We ran DFT-PBE on rhombohedral AgCsF2 (R-3m, no. 166) and found that its average volume per atom is 20.9 Å^3/atom.

When Ni3Cu (I4/mmm) is calculated with PET-OMat-S (machine-learned potential), the average volume per atom is 11.0 Å^3/atom.

We ran MACE-MPA-0 (machine-learned potential) on cubic perovskite AlYO3 (Pm-3m, no. 221) (pressure: 5 GPa) and found that its average volume per atom is 10.0 Å^3/atom. Experiment gives AlYO3 (P63/mmc) at ambient pressure a volume of 12.34 Å³/atom (diffraction).

When cubic CdRbBr3 (Pm-3m, no. 221) is calculated with PBE+D3(BJ), the average volume per atom is 33.3 Å^3/atom.

We ran r2SCAN+rVV10 on tetragonal PtLi2H4 (I4/mmm, no. 139) and found that its average volume per atom is 9.3 Å^3/atom.

When YSc2AlN4 (R3m) is calculated with DFT-PBE, the average volume per atom is 11.6 Å^3/atom.

When MoMn5Ir2 (Amm2) (-1.6% biaxial strain in the (010) plane) is calculated with MACE-MPA-0 (machine-learned potential), the average volume per atom is 12.5 Å^3/atom.

We ran MACE-MPA-0 (machine-learned potential) on monoclinic TaSbO5 (P2/m, no. 10) and found that its average volume per atom is 12.7 Å^3/atom.

When orthorhombic ordered Sn0.5Ge0.5Se (Cmc21, no. 36) ((100) plane strained biaxially by +0.8%) is calculated with rev-vdW-DF2, the average volume per atom is 26.1 Å^3/atom.

When trigonal PtLi2C2 (P-3m1, no. 164) (uniaxial [11-20] strain of +1%) is calculated with LAK, the average volume per atom is 14.0 Å^3/atom.

When tetragonal W2TaTi (P4/mmm, no. 123) is calculated with PW91, the average volume per atom is 16.6 Å^3/atom.

We ran PW91 on tetragonal ordered Sn0.5Ge0.25Si0.25 (P-4m2, no. 115) and found that its average volume per atom is 29.1 Å^3/atom.